| Crystal | Symmetry | Case | Method | Remark | Result | measured |
|---|---|---|---|---|---|---|
| CsK3Cl4 (cesium potassium chloride) | Pm-3m, No. 221 | - | HSE | - | computed bandgap 5.82 eV | - |
| Y6ScAlN8 (yttrium scandium aluminum nitride) | C2/m, No. 12 | -2% uniaxial strain along [001] | SevenNet-0 (machine-learned potential) | - | average volume per atom 13.5 Å^3/atom | - |
| In3P2As | Imm2, No. 44 | - | GGA-PBEsol | - | average volume per atom 26.3 Å^3/atom | - |
| cubic lutetium dihydride | - | -3% biaxial strain in the (001) plane, other dimensions held | r²SCAN | without LO-TO splitting | ω_max(Γ) 1297 cm^-1 | unstrained LuH2 (Fm-3m): highest zone-centre phonon 1200 cm⁻¹ (powder, Raman spectroscopy) |
| CdPtH6 (cadmium platinum hydride) | R-3m, No. 166 | - | HSE06@PBE | - | computed bandgap 3.69 eV | - |
| Ge2Sb2Se2Te3 | Cm, No. 8 | -1.5% biaxial strain in the (100) plane | r²SCAN | - | average volume per atom 29.2 Å^3/atom | - |
| CaSnO2 | P4mm | - | DFT-LDA | - | conduction-band effective mass 0.44 m_e | - |
| In3AlP2N2 | Ima2, No. 46 | - | PET-MAD-S 1.6 (machine-learned potential) | - | average volume per atom 18.9 Å^3/atom | - |
| rutile-type zirconia | - | - | HSE06@PBE | - | computed bandgap 5.61 eV | ZrO2 (phase not stated): band gap 5.8 eV (indirect) |
| CdMnSe2 | C2/m | -1% biaxial strain in the (010) plane | PET-OMat-S (machine-learned potential) | - | average volume per atom 21.9 Å^3/atom | - |
| In2GaAlN4 | Pm | +1.8% shear strain between [001] and [010] | PET-OMAD-S+D3(BJ) (machine-learned potential) | - | strain energy 0.809 meV/atom; τ 1.142 GPa | - |
| Tl2ClBr | Fd-3m, No. 227 | - | PET-OMAD-S (machine-learned potential) | - | shear modulus (VRH average) 7.03 GPa; Hill-averaged Young's modulus 19.04 GPa; highest Gamma-point phonon wavenumber of the calculated cell 124.5 cm^-1; energy relative to the R-3m ordering -0.017 meV/atom | - |
| breithauptite (nickel antimonide) | - | -1% uniaxial strain along [0001] | DFT-LDA | - | average volume per atom 16.2 Å^3/atom | unstrained NiSb (P63/mmc): volume 17.22 Å³/atom (diffraction) |
| Ga4B3Sb7 | R3m, No. 160 | - | PET-OMat-S (machine-learned potential) | without LO-TO splitting | ω_max(Γ) 553 cm^-1 | - |
| SnC (tin carbide) | P6_3mc, No. 186 | +3% biaxial strain in the (0001) plane, other dimensions held | SevenNet-0 (machine-learned potential) | - | strain energy 33.75 meV/atom; half-trace of the in-plane stress tensor (compression negative) 10.33 GPa | - |
| Pb2Nb2O7 (lead niobium oxide) | Fd-3m, No. 227 | -2.4% biaxial strain in the (001) plane | GGA-PBEsol | doubtful | directionally averaged hole effective mass (harmonic mean) 1.412 m_e | - |
| Si3GeSn2 | Imm2, No. 44 | - | GFN1-xTB (tight binding) | - | B0 73 GPa | - |
| Gd3AlC | Pm-3m | +0.5% biaxial strain in the (001) plane | DFT-LDA | - | magnetization M 4.25 Bohr magnetons per atom | - |
| rock-salt tin telluride | Fm-3m, No. 225 | - | GGA-PBEsol | - | average volume per atom 31.1 Å^3/atom | volume 31.11 Å³/atom (diffraction) |
| Ti6GaAlC2 | P4/mmm | - | GGA-PBEsol | - | formation enthalpy -0.67 eV atom⁻¹ | - |
| MnCoPdNi | Pmm2 | - | GGA-PBEsol | - | average volume per atom 12.2 Å^3/atom | - |
| CaMgB8 | Pmn21 | -1.5% biaxial strain in the (001) plane | GGA-PBE | - | maximum distance from B to its first-shell neighbors 1.872 Å; lattice strain perpendicular to the (001) planes 0.792 % | - |
| Hf2GeSiO8 | Pm, No. 6 | - | SCAN | - | directionally averaged hole effective mass (harmonic mean) 1.786 m_e | - |
| cubic Mn3Ga | Fm-3m | - | PET-OMat-S (machine-learned potential) | not the ground state | shear modulus (VRH average) 61.28 GPa; Hill-averaged Young's modulus 161.7 GPa; second-order elastic constant C11 183.6 GPa; second-order elastic constant C12 131.7 GPa; second-order elastic constant C44 107.6 GPa; polycrystalline Poisson's ratio ν (Hill average) 0.319 | - |
| MoSTe | R3m | -1.6% biaxial strain in the (0001) plane | r2SCAN+D3(BJ) | - | lowest q = 0 optical phonon frequency ν_opt (minus sign if imaginary) 165.3 cm^-1 | - |
| TiWO5 (titanium tungsten oxide) | Pmm2, No. 25 | -0.8% uniaxial strain along [010] | r²SCAN | - | strain energy 0.680 meV/atom; tension-positive uniaxial stress -1.843 GPa | - |
| TaVO5 (tantalum vanadium oxide) | Pm, No. 6 | - | DFT-LDA | - | average volume per atom 11.9 Å^3/atom | TaVO5 (Pnma): volume 16.19 Å³/atom (diffraction) |
| NbReS2Se2 | P-6m2, No. 187 | - | GGA-PBEsol | doubtful: it includes the strain energy of another functional's geometry | formation enthalpy -0.66 eV atom⁻¹ | - |
| L10 FeNi | P4/mmm, No. 123 | +2% biaxial strain in the (001) plane, other dimensions held | EAM (force field) | - | strain energy 16.04 meV/atom; half-trace of the in-plane stress tensor (compression negative) 11.50 GPa | - |
| Co4NiSi10 | C2/m | -1.6% uniaxial strain along [001] | optB88-vdW | - | N(E) within ~0.4 eV of EF 0.288 states/eV per atom | - |
| ScIn2GaO6 (scandium indium gallium oxide) | R3, No. 146 | -0.8% uniaxial strain along [11-20] | DFT-LDA | - | strain energy 0.519 meV/atom; tension-positive uniaxial stress -1.681 GPa | - |
| ZrSSe | - | atomically thin sheet, +1% biaxial strain in its plane | PET-OMat-S (machine-learned potential) | - | strain energy 1.957 meV/atom; mean in-plane 2D stress (positive = tensile) 0.763 N/m | - |